AgNbS₂ (No. 194) / r2SCAN+rVV10 / volume 17.3 Å³ per atom
Zr₂AlN MAX phase / r2SCAN+rVV10 / volume 16.3 Å³ per atom
PbUO₄ (No. 57) / r2SCAN / volume 15.3 Å³ per atom
SrCaPt (No. 216) / r2SCAN+rVV10 / volume 30.0 Å³ per atom
anti-NiAs-type RhB / r2SCAN / volume 10.1 Å³ per atom
CuHg₄Te₅ (No. 44), non-spin-polarized / PBE / volume 34.0 Å³ per atom
Tl₂Sn₂S₅ (No. 15) / r2SCAN+rVV10 / volume 26.0 Å³ per atom [expt.: volume = 25.97 Å³/atom (diffraction)]
Zr2Ir2In (P4/mbm) / r2SCAN / volume 19.0 Å³ per atom
RaPtP (No. 198) / r2SCAN / volume 24.8 Å³ per atom
Ir₂SiB₂ (No. 139) / PBE / volume 11.2 Å³ per atom
scheelite-type BaMoO₄ / r2SCAN / volume 16.8 Å³ per atom [expt.: volume = 16.67 Å³/atom (298 K, diffraction)]
Sr₂NiTiO₆ (No. 225) / r2SCAN+U / volume 11.2 Å³ per atom